Computed values

BaK2S2 (barium potassium sulfide) [P-3m1] was studied in LDA, where its softest optical mode frequency at q = 0 (negative if unstable) equals 93.53 cm^-1.
In5BN6 [Cm] was studied in PET-OMAD-S (machine-learned potential) (remark: without LO-TO splitting), where its top zone-centre optical mode equals 995 cm^-1.
Sb2Fe2Ga2O9 [Pbam] was studied in PBE+U, where its net magnetization equals 0.00 μ_B/atom.
CaCo2P2 (calcium cobalt phosphide) [I4/mmm] was studied in PBE, where its net magnetization equals 0.22 μ_B/atom.
Experiment gives MgY (Pm-3m) a = 3.789 Å (diffraction). CsCl-type MgY was studied in PBEsol, where its unit-cell parameter a equals 3.757 Å, its mass density equals 3.545 g/cc and its average nearest-neighbor distance equals 3.254 Å.
In2Ga5P7 [R3m] was studied in PBEsol, where its electron effective mass equals 0.10 m_0.
Within PW91, CuTaO3 (copper tantalum oxide) [Cmcm] (remark: doubtful: it relaxed to a cell whose proportions differ from the given one's by over 8%) is found to have an E_form of -2.01 eV per atom.
Within PBEsol, a sheet of WMoS4 (+3% uniaxial strain in its plane, at right angles to a shortest lattice vector, other dimensions held) is found to have a CBM depth below vacuum of 4.27 eV.
AlBN2 [P-4m2] (-1% biaxial strain in the (110) plane) was studied in r2SCAN+D3(BJ), where its electron effective mass equals 0.41 m_0.
Within PET-OMAD-S (machine-learned potential), Rh3AgB4 [Pmm2] (remark: doubtful: it relaxed to a cell whose proportions differ from the given one's by over 8%) is found to have a volume of 10.3 Å^3/atom.
Within PBE, WTeMo2O12 [I4mm] is found to have a unit-cell parameter a of 7.606 Å, a lattice parameter c of 7.769 Å, a mass density of 5.137 g/cc and an average nearest-neighbor distance of 1.864 Å.
Within LDA, Zr3Si3N8 [R3] (on the lattice of Ge3Si3N8) is found to have an electron effective mass of 0.47 m_0.
the Th-Cu compound ThCu2 [P6/mmm] was studied in PET-OMat-S (machine-learned potential), where its shear modulus (VRH average) equals 25.26 GPa, its Hill Young's modulus E_H equals 69.58 GPa, its elastic modulus C11 equals 149.0 GPa, its elastic modulus C12 equals 89.72 GPa, its elastic modulus C13 equals 73.74 GPa and its elastic modulus C33 equals 103.4 GPa.
MnP-type platinum silicide was studied in SCAN, where its DOS near E_F (about ±0.2 eV) equals 0.223 states/eV per atom.
LaScAl2O6 (lanthanum scandium aluminum oxide) [Imm2] (+1% uniaxial strain along [001]) was studied in optB88-vdW, where its calculated bandgap energy equals 3.63 eV.
K2SeBr6 [Fm-3m] (+1% uniaxial strain along [110], other dimensions held) was studied in LDA, where its calculated bandgap energy equals 1.19 eV.